Simulation summary

SnGe5Te6 (Pm, No. 6) | PET-MAD-S 1.6 (machine-learned potential) | energy of formation -0.07 eV per atom
BiGaO3 (Pm-3m, No. 221) | DFT-PBEsol | energy of formation -1.46 eV per atom
clinopyroxene MgGeO3 (C2/c, No. 15) | DFT-PBEsol | energy of formation -2.25 eV per atom [observed: MgGeO3 (phase not stated): formation enthalpy = -1208.3 kJ/mol (298 K)]
TiPtSi (F-43m, No. 216) | DFT-PBE | energy of formation -0.96 eV per atom
W2S3Se (P3m1, No. 156) | PBE+rVV10L | energy of formation -0.80 eV per atom
WMo3Te8 (Imm2, No. 44) | DFT-PBE (remark: doubtful: it includes the strain energy of another functional's geometry) | energy of formation -0.15 eV per atom
Sr2ZrTiO6 (P4mm, No. 99) | optB86b-vdW (remark: doubtful: it includes the strain energy of another functional's geometry) | energy of formation -3.45 eV per atom
ZrTiV4Si12 (P2) | PET-MAD-S 1.6 (machine-learned potential) | energy of formation -0.44 eV per atom
MgTiO3 (I4/mcm, No. 140) | DFT (LDA) | energy of formation -3.13 eV per atom [observed: MgTiO3 (R-3): formation enthalpy = -1570 kJ/mol, or -3.26 eV/atom (298 K, Kubaschewski's thermochemical tables)]
VCuI2F (P2/m, No. 10) | DFT-PBEsol | energy of formation -0.76 eV per atom
TaPtS4 (P2/m, No. 10) | DFT-r2SCAN (remark: doubtful: it includes the strain energy of another functional's geometry) | energy of formation -0.69 eV per atom
NbCrN2 (P3m1, No. 156) | DFT (LDA) (remark: doubtful: it includes the strain energy of another functional's geometry) | energy of formation -0.84 eV per atom